With DFT-LDA, we obtain for Mo2IrNi (space group Pmmm, orthorhombic) a volume of 13.5 Å³ per atom.
With DFT (PBEsol), we obtain for PdAuSn4 (space group P4/mmm) a volume of 23.6 Å³ per atom.
With DFT (PBEsol), we obtain for BaGe2O5 (space group C2/c) a volume of 12.9 Å³ per atom.
With vdW-DF-C09, we obtain for SrCa3O4 (space group Pm-3m, cubic) (+3% biaxial strain in the (001) plane) a volume of 15.2 Å³ per atom.
With HSE06 hybrid DFT, we obtain for copper germanium telluride (Cu2GeTe3) (space group Imm2, orthorhombic) (-1.5% uniaxial strain along [001]) a volume of 27.0 Å³ per atom.
Experimentally, GaAs (F-43m) has a volume of 22.59 Å³/atom (diffraction). Calculations on SC16 gallium arsenide with DFT (PBEsol) yield a volume of 20.8 Å³ per atom.
Calculations on D03 Mn3Ga with HSE06 hybrid DFT (remark: not the ground state; doubtful) yield a volume of 16.5 Å³ per atom.
With PET-OMat-S (machine-learned potential), we obtain for CdGa2 (space group I41/amd, tetragonal) a volume of 21.3 Å³ per atom.
With AM05, we obtain for LiKHgTe (space group F-43m) a volume of 27.9 Å³ per atom.
Calculations on KCdSbBr6 (space group P312, trigonal) with DFT-LDA yield a volume of 32.7 Å³ per atom.
With PET-MAD-S 1.6 (machine-learned potential), we obtain for BaCdCu2Zn (space group F222, orthorhombic) a volume of 21.6 Å³ per atom.
With vdW-DF3-opt1, we obtain for SnGeSc2S5 (space group R3m, rhombohedral) a volume of 21.6 Å³ per atom.
Calculations on CuGaSeTe (space group Cc, monoclinic) with DFT (PBEsol) yield a volume of 24.0 Å³ per atom.
Calculations on In4Sb3Bi (space group P-43m, cubic) (+3% biaxial strain in the (001) plane) with DFT (PBEsol) yield a volume of 36.3 Å³ per atom.
With DFT (PBEsol), we obtain for HfZrZnAg (space group P4mm, tetragonal) a volume of 18.6 Å³ per atom.
With HSE06 hybrid DFT, we obtain for MnFeAl2 (space group P4/mmm) (-1% biaxial strain in the (100) plane) a volume of 14.1 Å³ per atom.
With HSE06 hybrid DFT, we obtain for RbMg4P2As (space group P4/mmm) a volume of 25.2 Å³ per atom.
Calculations on CaRhNiGa2 (space group I-4m2, tetragonal) with DFT (PBEsol) yield a volume of 17.0 Å³ per atom.
Calculations on TaNbCN (space group P63mc) with DFT (PBEsol) yield a volume of 11.0 Å³ per atom.
With HISS, we obtain for ScPtPd2 (space group P4/mmm) a volume of 15.7 Å³ per atom.
Measurements on Na2S (Fm-3m) find a volume of 23.39 Å³/atom (diffraction). Calculations on cubic sodium sulfide with r2SCAN meta-GGA yield a volume of 22.8 Å³ per atom.
Calculations on orthorhombic magnesium silicon nitride with PET-OMAD-S (machine-learned potential) yield a volume of 10.7 Å³ per atom.
In the lab, YAg (Pm-3m) shows a volume of 23.70 Å³/atom (diffraction). Calculations on YAg (space group Pm-3m, cubic) with mBEEF yield a volume of 24.0 Å³ per atom.
Calculations on Al3P2As (space group C222, orthorhombic) with DFT (PBEsol) yield a volume of 21.2 Å³ per atom.
Experimentally, AgTaO3 (R3c) has a volume of 12.10 Å³/atom (diffraction). Calculations on silver tantalate (AgTaO3) (space group R-3c, rhombohedral) with N12 yield a volume of 11.9 Å³ per atom.
With DFT (PBEsol), we obtain for MgCd3S2TeSe (space group Cm, monoclinic) a volume of 27.2 Å³ per atom.
Calculations on Mg2CdSe3 (space group Cc, monoclinic) with DFT (PBEsol) yield a volume of 26.8 Å³ per atom.
With SG4, we obtain for YNbN2 (space group R-3m) a volume of 11.9 Å³ per atom.
With MACE-MPA-0 (machine-learned potential), we obtain for K3H3BrCl2I3 (space group P1) a volume of 39.4 Å³ per atom.
With HSE06 hybrid DFT, we obtain for delafossite PdCoO2 (space group R-3m, rhombohedral) (+0.75% uniaxial strain along [1-100]) a volume of 10.2 Å³ per atom.
With r2SCAN+SOC, we obtain for GaAlP2 (space group Cm, monoclinic) a volume of 20.4 Å³ per atom.
With r2SCAN meta-GGA, we obtain for Cu3Si2 (space group C2/m, monoclinic) a volume of 12.4 Å³ per atom.